Simulation summary

1. MnFe5Ga4 (P4/mmm, tetragonal): LDA net magnetic moment μ 0.38 Bohr magnetons per atom
2. YInRu2O7 (Imma, orthorhombic): r2SCAN (remark: not the ground state) net magnetic moment μ 0.36 Bohr magnetons per atom
3. Co2Rh4Ni5 (P-1, triclinic): PBEsol net magnetic moment μ 0.69 Bohr magnetons per atom
4. Y4Co3Zn (Pmm2, orthorhombic): WC net magnetic moment μ 0.14 Bohr magnetons per atom
5. WTi3O8 (Immm, orthorhombic), +2.4% (001) biaxial strain: PBEsol net magnetic moment μ 0.10 Bohr magnetons per atom
6. MnBr3 (R-3), spins alternating (0001) planes: HSE06 net magnetic moment μ 0.00 Bohr magnetons per atom
7. NiPd3 (Cmmm), on the lattice of PtPd3: LDA net magnetic moment μ 0.41 Bohr magnetons per atom
8. CoCu8 (I4/mmm): r2SCAN net magnetic moment μ 0.20 Bohr magnetons per atom
9. CsOsF6 (R-3m), -0.5% uniaxial strain along [1-100]: r²SCAN+SOC net magnetic moment μ 0.36 Bohr magnetons per atom
10. CrCo4Ga3 (P4/mmm, tetragonal), under an applied pressure of 8 GPa: PBEsol net magnetic moment μ 0.43 Bohr magnetons per atom [experiment: CoCr0.25Ga0.75 (alloy) at ambient pressure: saturation moment per atom 0.35 μB (0 K, quenched, bulk magnetic measurements)]
11. Ti2CuAl3 (P63/mmc, hexagonal), +3.6% shear, axes [11-20] and [0001]: HSE06 net magnetic moment μ 0.31 Bohr magnetons per atom
12. TiCo (Pm-3m, cubic), uniaxial strain ∥ [111]: -2.4%: WC (remark: doubtful) net magnetic moment μ 0.35 Bohr magnetons per atom
13. Ru2Co3PtAl6 (P4/mmm): PBEsol net magnetic moment μ 0.03 Bohr magnetons per atom
14. Fe3Ni2 (R-3m, rhombohedral): SCAN+rVV10 net magnetic moment μ 1.97 Bohr magnetons per atom [experiment: Fe0.6Ni0.4 (alloy, Fm-3m): saturation moment per atom 1.673 μB (5 K, SQUID magnetometry)]
15. U2Co3Si (P63/mmc, hexagonal), +3.6% biaxial strain in (0001), no Poisson relaxation: PBEsol net magnetic moment μ 0.20 Bohr magnetons per atom
16. ferberite (ferrous tungstate), +0.75% (001) biaxial strain: LDA+U net magnetic moment μ 0.67 Bohr magnetons per atom